Calculated properties

Compound	Symmetry	System	Functional	Remark	Result	expt.
cubic Ac4Rh6Pd7	Im-3m, No. 229	-	r2SCAN meta-GGA	-	ρ 11.39 g/cc; decomposition energy (negative if stable) 125 meV/atom; cohesive energy 4.91 eV per atom; density of states at the Fermi level 0.94 per eV per atom	-
monoclinic BaSrPa2Ir4	P21/m, No. 11	-	r2SCAN meta-GGA	-	E_form -0.66 eV per atom	-
NV⁻ in (−0.5, −0.5, 0)%-strained diamond	-	-	r2SCAN with broken-symmetry determinants	-	E(S=0) − E(S=1) 0.29 eV	-
trigonal Zr5Al2C6	P-3m1, No. 164	-	DFT (PBE)	-	E_form -0.66 eV per atom	-
ZnAl2O4 spinel	Fd-3m	-	r2SCAN meta-GGA	-	ρ 4.62 g/cc; decomposition energy (negative if stable) -66 meV/atom; cohesive energy 5.75 eV per atom	density 4.55 g/cm³ (gahnite)
triclinic RaSeS	P-1, No. 2	-	r2SCAN+rVV10	-	magnetic moment 0.00 Bohr magnetons per atom	-
tetragonal MgHgGeS4(110) surface	I-4, No. 82	against: ZnO	r2SCAN+rVV10	-	semi-local DFT ionization potential (IP) 6.73 eV; semilocal EA 4.70 eV	-
orthorhombic CsPH2	Imm2, No. 44	-	r2SCAN meta-GGA	-	magnetic moment 0.00 Bohr magnetons per atom	-
NiRh2Sb2Te4	Pmn21	-	r2SCAN meta-GGA	-	mean atomic volume 23.2 Å³ per atom	-
aluminum-doped 4H-SiC with a doping concentration of 10^18.9 cm⁻³, annealed at 1200 °C after growth at 2200 °C, an anion share of 0.5 and a hydrogen pressure of 10^−1 bar	-	-	r2SCAN	hydrogen from H2 or its compound with the anion, whichever gives it the lower chemical potential	log10 hole carrier concentration (cm-3) 18.16; log₁₀ of the solubility C_sol in cm⁻³ 20.58; supersaturation (μ − μ_sat) -1.44 eV	-
hexagonal CsAs4O6I	P6/mmm, No. 191	-	HSE06+D3	-	calculated Eg^dir 4.20 eV; ρ 4.74 g/cc; decomposition energy (negative if stable) -50 meV/atom	-
trigonal MgSnI4	P-3m1, No. 164	-	r2SCAN+rVV10	-	calculated band gap 2.42 eV	-
cubic Pt3Ga3Ge4	Im-3m, No. 229	-	r2SCAN meta-GGA	-	magnetic moment 0.00 Bohr magnetons per atom	-
rhombohedral CaRh3	R-3m, No. 166	-	r2SCAN meta-GGA	-	E_form -0.28 eV per atom	-
monoclinic cadmium metaphosphate	C2/c, No. 15	-	r2SCAN+U, scaled to measurement	-	Mn²⁺ emission energy (r2SCAN+U) 2.22 eV	-
Mg-doped (10^16 cm⁻³) AlN alloyed with 2% GaN and grown at 1100 °C with an anion share of 1	-	-	r2SCAN	-	Fermi energy at 300 K 0.281 eV	-
doped AlGaAs2 (5e16 cm⁻³, 0.5 µm thick)	-	-	PBE phonon scattering with HSE06-matched bands in an energy-diffusion equation	-	electron drift speed at breakdown 0.581 10⁷ cm/s	-
CsNO2	P3121	-	r2SCAN meta-GGA	-	mean atomic volume 20.3 Å³ per atom	-
rock-salt VC	Fm-3m	-	r2SCAN meta-GGA	-	mean atomic volume 8.9 Å³ per atom	volume 9.14 Å³/atom (diffraction)
triclinic SrCdAs2O7	P-1, No. 2	-	r2SCAN meta-GGA	-	electronic dielectric permittivity εel (r2SCAN meta-GGA) 3.25	-
A15 Nb3Pt	Pm-3n, No. 223	-	r2SCAN meta-GGA	-	magnetic moment 0.00 Bohr magnetons per atom	-
cubic AcAuH2(111) surface	Fm-3m, No. 225	-	r2SCAN+rVV10	-	E_surf 0.82 J/m2	-
triclinic Cr2BrCl4F	P1, No. 1	-	r2SCAN+rVV10	the magnetic order is undecided	magnetic moment 0.75 Bohr magnetons per atom	-
LuCo2B2C	I4/mmm	no spin	r2SCAN meta-GGA	-	E_form -0.41 eV per atom	-